Computed values

We ran GGA-PBEsol on La6N2O2Se3S (Cm) and found that its ε∞ (isotropic average) is 6.806 and its n∞ (orientational average) is 2.609. When Zn₂VO₄ (C2/m) is calculated with HSE, the volume is 11 Å³/atom. We ran GGA-PBEsol on TaZnAl₂ (I4/mmm) and found that its bulk modulus is 140 GPa. We ran HSE on kotulskite (PdTe) (P6₃/mmc) (biaxially strained by -0.5% in the (0001) plane) and found that its volume is 21 Å³/atom. As measured, unstrained PdTe (P63/mmc) has a volume of 21.17 Å³/atom (diffraction). When In₃SbTe₂ (Immm) (at 0.5 GPa) is calculated with SG4, the volume is 28 Å³/atom. When VTiRh₆ (P4/mmm) is calculated with GGA-PBEsol, the elastic tensor component C33 is 427.0 GPa, the elastic tensor component C44 is 210.2 GPa, the ν_VRH is 0.250, the longitudinal wave velocity of the polycrystalline aggregate is 6.683 km/s, the polycrystalline shear wave velocity is 3.857 km/s and the θD from elastic constants is 535.8 K. When Al₄NP₃ (Amm2) (biaxially strained by -0.75% in the (001) plane) is calculated with r²SCAN, the strain energy is 1.043 meV per atom and the half-trace of the in-plane stress tensor (compression negative) is -1.167 GPa. When SrLa₂Au (P4mm) is calculated with GGA-PBEsol, the elastic tensor component C33 is 37.15 GPa, the elastic tensor component C44 is 19.72 GPa, the direction-averaged Drude plasma frequency is 3.248 eV, the ωp (basal plane) is 3.448 eV, the c-axis Drude plasma frequency is 2.807 eV and the directionally averaged resistivity–mean free path product is 15.82 10⁻¹⁶ Ω m². When orthorhombic Ba₂In₂O₅ (+2.4% axial strain along [100] at fixed cross-section) is calculated with GGA-PBEsol, the computed minimum direct energy gap is 0.891 eV. Experimentally, Ba2In2O5 (Ima2) has an optical gap of 2.94 eV (at an unstated temperature, by diffuse reflectance spectroscopy, on a polycrystal). When TiSn₃S₆Se₂ (R3̄m) is calculated with PET-MAD-S 1.6 (machine-learned potential), the wavenumber of the lowest-lying optical phonon at the Brillouin zone centre (negative if imaginary) is 56.36 cm⁻¹. We ran r²SCAN on Ru₄NiPd₃P₄ (P4̄3m) and found that its volumetric mass density is 8.994 g/cm³, its nearest-neighbor distance averaged over all atoms is 2.366 Å, its unit-cell parameter a is 5.510 Å, its average distance between Pd and its 4 nearest neighbours is 2.407 Å and its average distance between Ni and its 4 nearest neighbours is 2.324 Å. When Sc3GaN4 (Cmmm) is calculated with r²SCAN, the wavenumber of the lowest-lying optical phonon at the Brillouin zone centre (negative if imaginary) is 91.11 cm⁻¹. We ran GGA-PBEsol on Ga₂S₂Te (Cc) (+3% axial strain along [100] at fixed cross-section) (remark: without LO-TO splitting) and found that its highest Γ-point phonon frequency is 374 cm⁻¹. When Fe₄Co₅ (I4/mmm) is calculated with HISS (remark: doubtful: the cell isn't fully relaxed), the volume is 12 Å³/atom. When CaIrO3-type MgSiO₃ (uniaxial [010] strain of +2%) is calculated with PET-OMat-S+D3(BJ) (machine-learned potential), the lattice thermal conductivity at 300 K, averaged over x, y and z is 15.84 W/(m·K) and the orientation-averaged phonon thermal conductivity at 300 K for isotopically pure material is 16.09 W/(m·K). As measured, unstrained MgSiO3 (enstatite, Pbca) has a thermal conductivity of 4.34 W/(m K) (293 K). We ran r²SCAN on YCuSe₂ (C2/m) and found that its formation energy per atom is -1.4 eV/atom.